tungsten titanium oxide (WTiO<sub>4</sub>) (Cmmm, no. 65), +1.2% [100] uniaxial strain | DFT-LDA | calculated band gap: 0.00 eV
tin oxide (SnO<sub>2</sub>), 2D slab | HSE | calculated band gap: 4.09 eV
ordered Sn<sub>0.5</sub>Ge<sub>0.5</sub>S<sub>0.25</sub>Se<sub>0.75</sub> (Pm, no. 6) | HSE06@PBE | calculated band gap: 1.23 eV
FeIr3Sn4 (R3), +2.4% biaxial strain in the (0001) plane, other dimensions held | GGA-PBEsol (remark: not the ground state) | calculated band gap: 0.00 eV
iridium palladium germanide (IrPdGe) (P6<sub>3</sub>/mmc, no. 194), in the unit cell of IrNiGe | GGA-PBEsol | calculated band gap: 0.00 eV
palladium bismuth sulfide (Pd<sub>3</sub>Bi<sub>2</sub>S<sub>2</sub>) (R-3m, no. 166) | LDA (VWN) | calculated band gap: 0.00 eV
YAlTaNbO<sub>8</sub> (P2, no. 3) | HSEsol | calculated band gap: 4.89 eV
wurtzite BN, +1% [0001] uniaxial strain | HSE06@PBE | calculated band gap: 6.56 eV; vs observed: unstrained BN (hexagonal, P63/mmc): band gap 5.96 eV (indirect)
magnesium cadmium lead oxide (Mg<sub>2</sub>CdPbO<sub>4</sub>) (P4mm, no. 99) | HSE | calculated band gap: 1.29 eV
sodium ruthenium iridium oxide (Na<sub>4</sub>RuIrO<sub>6</sub>) (C2, no. 5), pressurized to 6 GPa | vdW-DF-cx | calculated band gap: 0.17 eV
anatase TiO<sub>2</sub> (I4<sub>1</sub>/amd, no. 141), (001) biaxial strain, ε<sub>∥</sub> = +3%, ε<sub>⊥</sub> = 0 | r²SCAN0 | calculated band gap: 4.52 eV; vs observed: unstrained TiO2 (anatase, I41/amd): band gap 3.2 eV
Al2Ga6Te3Se3S2 (Pm), at 1.5 GPa | GLLB-SC | calculated band gap: 1.39 eV
MgSiN<sub>2</sub> (P3m1, no. 156), pressurized to 12 GPa | GW (G0W0@PBE) | calculated band gap: 3.63 eV; vs observed: MgSiN2 (wurtzite-type superstructure, orthorhombic, Pna21) at ambient pressure: band gap 5.6 eV (powder, X-ray absorption and emission spectroscopy)
lithium barium chloride (LiBaCl<sub>3</sub>) (Pm-3m, no. 221) | GW (G0W0@PBE) | calculated band gap: 6.54 eV
ordered AlSe<sub>0.75</sub>S<sub>0.25</sub> (P3m1, no. 156), (0001) biaxial strain, ε<sub>∥</sub> = +1.6%, ε<sub>⊥</sub> = 0 | HSE06@PBE | calculated band gap: 1.90 eV
Na<sub>2</sub>CaOF<sub>2</sub> (P4/mmm, no. 123), +1% [001] uniaxial strain | GW (G0W0@PBE) | calculated band gap: 4.52 eV
ordered Ge<sub>0.3125</sub>Si<sub>0.6875</sub> (Pm, no. 6), ε<sub>biax</sub> = -2% in the (010) plane | r²SCAN0 | calculated band gap: 1.25 eV
MoCSi (I4mm, no. 107) | r²SCAN | calculated band gap: 0.00 eV
2H-SiC, +1% [0001] uniaxial strain | GW (G0W0@PBE) | calculated band gap: 3.05 eV; vs observed: unstrained SiC (2H, P63mc): band gap 3.3 eV
Hf-Au compound HfAu<sub>2</sub> (I4/mmm, no. 139) | LAK | calculated band gap: 0.00 eV
rock-salt InN (Fm-3m) | GGA-PBEsol (remark: doubtful: so small a gap may close between the k-points) | calculated band gap: 0.03 eV; vs observed: InN (P63mc): band gap 0.7 eV (approximate)
HfZrO4 (P-4m2), -1% uniaxial strain along [100] | r²SCAN | calculated band gap: 4.77 eV
SiSe<sub>2</sub> (I-42d, no. 122) | HSE06@PBE | calculated band gap: 3.18 eV; vs observed: SiSe2 (phase not stated): band gap 2.4 eV
Al<sub>3</sub>P<sub>3</sub>N<sub>8</sub> (P-6, no. 174), pressurized to 15 GPa | DFT-LDA | calculated band gap: 0.61 eV